Calculated properties

HSE06 predicts that Sc6Se5S (#189) has a mean atomic volume of 20.0 A^3/atom.
PET-OMat-S (machine-learned potential) gives Ba4PI4Br (#12) (+1.6% biaxial strain in the (100) plane) a mean atomic volume of 49.3 A^3/atom.
TM predicts that Ca4N2BrI (R-3m) has a mean atomic volume of 21.4 A^3/atom.
HSE06 predicts that Ga3Al2N4P (#8) (-2% biaxial strain in the (010) plane) has a mean atomic volume of 12.0 A^3/atom.
SCAN gives KAlSe2 (R-3m) a mean atomic volume of 23.7 A^3/atom.
r2SCAN predicts that K2NaLiZn2Te4 (C222) has a mean atomic volume of 30.1 A^3/atom.
HSE06 gives TiNb2Mo3 (#35) (+1.2% biaxial strain in the (100) plane) a mean atomic volume of 16.6 A^3/atom.
r2SCAN predicts that InGa2Al2As5 (I-4m2) has a mean atomic volume of 23.9 A^3/atom.
Experimentally, Au3In (Pmmn) has a volume of 17.98 Å³/atom (diffraction). PET-OMat-S (machine-learned potential) predicts that Au3In (I4/mmm) has a mean atomic volume of 18.9 A^3/atom.
PBEsol predicts that ZrTiAg (I4mm) (+1% uniaxial strain along [100]) has a mean atomic volume of 18.6 A^3/atom.
PET-OMat-S (machine-learned potential) gives TaWNiCu (#47) a mean atomic volume of 14.2 A^3/atom.
optB88-vdW predicts that Sr2Mg2SeS3 (#25) has a mean atomic volume of 24.3 A^3/atom.
r²SCAN+rVV10 gives Zr2GeN (#194) a mean atomic volume of 15.8 A^3/atom.
GFN1-xTB (tight binding) gives B2NP (#122) (-1% uniaxial strain along [100]) a mean atomic volume of 8.6 A^3/atom.
PBEsol gives CuHg2InTe4 (Cm) (+1.2% biaxial strain in the (010) plane) a mean atomic volume of 32.3 A^3/atom.
PBEsol predicts that ZrCo2Si2 (#139) has a mean atomic volume of 13.1 A^3/atom.
r²SCANh predicts that Hf2Ir2BiSb (#115) has a mean atomic volume of 21.2 A^3/atom.
When ZnWO4 (P2/c) is measured, the volume is 11.03 Å³/atom (diffraction). HSE06 gives monoclinic ZnWO4 a mean atomic volume of 11.0 A^3/atom.
GFN1-xTB (tight binding) predicts that In4AsP3 (#221) (-1% uniaxial strain along [110]) has a mean atomic volume of 19.8 A^3/atom.
r²SCAN-L gives LaPdSi (#187) (-1.2% uniaxial strain along [1-100]) a mean atomic volume of 22.5 A^3/atom.
rVV10 predicts that Zr2SnS2Se4 (#156) (+1.2% uniaxial strain along [11-20]) has a mean atomic volume of 25.5 A^3/atom.
PBEsol gives HfTaNi4Si4 (#65) a mean atomic volume of 12.9 A^3/atom.
PBEsol gives NbTa3 (#123) a mean atomic volume of 17.6 A^3/atom.
Stillinger-Weber (force field) predicts that Zn5CdS2Se4 (#1) has a mean atomic volume of 22.6 A^3/atom.
GFN1-xTB (tight binding) predicts that Ag4Cl3Br (#121) has a mean atomic volume of 28.6 A^3/atom.
GFN1-xTB (tight binding) predicts that Si5Ge (#119) has a mean atomic volume of 22.3 A^3/atom.
r²SCAN+rVV10 gives Pb2HgSnSe4 (#10) a mean atomic volume of 26.9 A^3/atom.
r2SCAN predicts that SnGeS4 (#82) (+3% biaxial strain in the (100) plane) has a mean atomic volume of 27.6 A^3/atom.
In the lab, ZrSb2 (Pnnm) shows a volume of 24.13 Å³/atom (diffraction). MS-B86bl gives ZrSb2 (I4/mcm) a mean atomic volume of 24.0 A^3/atom.
HSE06+D3 predicts that alpha-oxygen (O) has a mean atomic volume of 18.9 A^3/atom.
r²SCAN+SOC predicts that Ti2NbWN2 (P4mm) has a mean atomic volume of 12.3 A^3/atom.
TM predicts that Fr2Ga2P2O (C2/m) has a mean atomic volume of 25.1 A^3/atom.